* hexagonal rubidium magnesium hydride in P63/mmc: r²SCAN E_f -0.31 eV atom⁻¹
* rhombohedral NaAgZn4Sc2O8 in R-3m: GGA-PBEsol E_f -2.04 eV atom⁻¹
* monoclinic TiSe2S in P21/m: vdW-DF-cx E_f -0.94 eV atom⁻¹
* trigonal Ge3SeS2 in P3m1: r²SCAN E_f -0.17 eV atom⁻¹
* trigonal Pd6BH3 in P31m: r²SCAN E_f -0.14 eV atom⁻¹
* SrSi2 in P-3m1: r²SCAN E_f -0.42 eV atom⁻¹ [experiment: SrSi2 (I41/amd): formation enthalpy = -120.9 kJ/mol, or -0.4177 eV/atom (298 K, Knudsen effusion mass spectrometry and weight loss)]
* hexagonal Y3CuP3 in P63/mmc: r²SCAN E_f -1.57 eV atom⁻¹
* cubic bismuth iridate in Fd-3m: SCAN E_f -1.05 eV atom⁻¹